DFT results

Calculations on Sc$_{3}$Cd$_{2}$In (P4/mmm) (+1.2% (100) biaxial strain) with DFT (r2SCAN) yield a volume per atom of 22.2 Å³/atom.
With DFT (r2SCAN), we obtain for NiSi (nickel monosilicide) (C2/m) a volume per atom of 11.9 Å³/atom. Experimentally, NiSi (Pnma) has a volume of 12.15 Å³/atom (diffraction).